Computed values

hybrid DFT (HSE06) predicts that zinc-blende ZnS in F4̄3m, #216 (biaxially strained by +1% in the (110) plane) has a calculated Eg (direct) of 3.265 eV. Experimentally, unstrained ZnS (cubic, F-43m) has a band gap of 3.68 eV (298 K).
DFT (r2SCAN) predicts that NaLi3B2F10 in C2/m has a V/N of 10.6 Å³ per atom.
DFT (r2SCAN) gives hexagonal FeInO₃ (P = 12 GPa) (remark: not the ground state) an a of 3.298 angstrom, a cell parameter along the c axis of 11.90 angstrom, a theoretical density of 6.475 g/cm3, a mean nearest-neighbour (NN) spacing of 1.977 angstrom, a distance from iron to the closest atom in its first coordination shell of 1.904 angstrom and a longest Fe–neighbour distance in the first coordination sphere of 1.959 angstrom. In the lab, FeInO3 (P63/mmc) at ambient pressure shows a = 3.327, c = 12.175 Å (296 K, diffraction).
DFT (r2SCAN) predicts that ordered Cs₂.₅Na₀.₅H₂F in Cmmm, #65 has an average electron effective mass of 1.02 mₑ.
optB88-vdW gives ordered Cd₀.₇₅Zn₀.₂₅O in Pm, #6 (shear strain of +3.6% between the [001] and [010] directions) an E(ε) − E(0) of 1.130 meV per atom and a shear stress component of 0.666 GPa.
PET-OMat-S+D3(BJ) (machine-learned potential) gives ceria (CeO₂) in Fm3̄m, #225 (biaxially strained by +0.5% in the (111) plane) an E(ε) − E(0) of 0.467 meV per atom and an average in-plane normal stress (+ tensile, − compressive) of 1.112 GPa.
DFT-PBEsol gives TiHf2B6 in P6/mmm (remark: without LO-TO splitting) a highest optical phonon frequency at Γ of 888 cm⁻¹.
AM05 gives Cu3Au-type InNi₃ (+1.2% axial strain in the [001] direction) a magnetic moment per atom of 0.18 μ_B/atom.
DFT-PBEsol predicts that Ba3CaTe4 in Cmmm has a V/N of 39.4 Å³ per atom.
hybrid DFT (HSE06) predicts that Cd₆PtPdSr₂ in Amm2, #38 has a V/N of 25.2 Å³ per atom.
DFT (r2SCAN) gives AgPN₂ in I4̄2d, #122 (P = 16 GPa) a V/N of 10.3 Å³ per atom.
DFT (r2SCAN) gives Rb4AuI2Cl in P2/m a formation enthalpy of -1.53 eV/atom.
MACE-MPA-0 (machine-learned potential) gives CoNb₂Ti₃ in P4/mmm, #123 a V/N of 16.1 Å³ per atom.
LMBJ predicts that SrAl2C2 in P-3m1 (+1.6% biaxial strain in the (0001) plane) has a calculated bandgap of 1.09 eV.
vdW-DF2 predicts that W₂V₂C₃ in Imm2, #44 (remark: doubtful: it includes the strain energy of another functional's geometry) has a formation enthalpy of -0.16 eV/atom.
MACE-MPA-0 (machine-learned potential) gives SnHgAg₂S₄ in I4̄2m, #121 (-1% axial strain in the [001] direction) (remark: without LO-TO splitting) a highest optical phonon frequency at Γ of 298 cm⁻¹.
DFT (r2SCAN) gives Rb₄Br₂IClF₄ in Amm2, #38 (remark: doubtful) a reciprocal of the direction-averaged inverse hole effective mass of 2.266 mₑ.
PET-MAD-S 1.6 (machine-learned potential) predicts that Be2CuGaS4 in I-42m has a V/N of 16.4 Å³ per atom.
SCAN+rVV10 predicts that LaCuAl5 in P4/mmm has a DOS within ~0.2 eV of EF of 0.347 states/eV per atom.
MACE-MPA-0 (machine-learned potential) gives W₂Hf₂N₃ in Imm2, #44 a lowest ω_opt(Γ) (< 0 if imaginary) of 65.15 cm⁻¹.
AM05 gives SnMnF₆ in Fm3̄m, #225 (remark: not the ground state) a maximum atom-resolved spin moment of 4.540 μB.
DFT (r2SCAN) gives SnAl₂ZnN₄ in I4̄, #82 a calculated Eg (direct) of 2.236 eV.
DFT (r2SCAN) predicts that Pd₂MgCaSi₂ in P3̄m1, #164 has an intrinsic resistivity at 300 K of 17.6 μΩ·cm.
DFT (r2SCAN) gives Ba2RuTlO6 in Fm-3m (remark: not the ground state; without LO-TO splitting) a highest optical phonon frequency at Γ of 744 cm⁻¹.
optB86b-vdW gives AlNi₂Fe₂ in R3̄m, #166 a magnetic moment per atom of 1.10 μ_B/atom.
DFT-PBEsol gives SnZr₂S₆ in P3̄m1, #164 (remark: doubtful: it includes the strain energy of another functional's geometry) a formation enthalpy of -1.24 eV/atom.
PET-MAD-S 1.6 (machine-learned potential) predicts that In₂Al₂PBi₃ in P3m1, #156 has a formation enthalpy of -0.08 eV/atom.
SevenNet-l3i5 (machine-learned potential) gives KRb₂TeH in P4/mmm, #123 (+1% axial strain in the [100] direction) a V/N of 36.2 Å³ per atom.
DFT (r2SCAN) predicts that Pt2Te in P63/mmc (+4.5% uniaxial strain along [1-100]) has an average lateral strain of -1.724 %.
PET-OMat-S (machine-learned potential) predicts that ZrRuTe in F-43m (+1.6% uniaxial strain along [111]) (remark: without LO-TO splitting) has a highest optical phonon frequency at Γ of 203 cm⁻¹.
DFT-PBEsol gives InTlBr₂Cl in P1, #1 (remark: doubtful) a reciprocal of the direction-averaged inverse hole effective mass of 0.820 mₑ.
hybrid DFT (HSE06) gives Sc3C2 in P-3m1 (at 5 GPa) a lowest ω_opt(Γ) (< 0 if imaginary) of 142.0 cm⁻¹.